In2ZnS4 (I-4)
functional: DFT-r2SCAN
average volume per atom: 24 Å3/atom
expt.: In2ZnS4 (R3m): volume = 22.65 Å³/atom (diffraction)

Al5Ni3Zr2 (R3m)
functional: DFT-r2SCAN
average volume per atom: 15 Å3/atom

Ta12Ca7BaO38 (R3)
functional: DFT-r2SCAN
average volume per atom: 14 Å3/atom

In16ZnSr15O40 (P1)
functional: r2SCANh
average volume per atom: 15 Å3/atom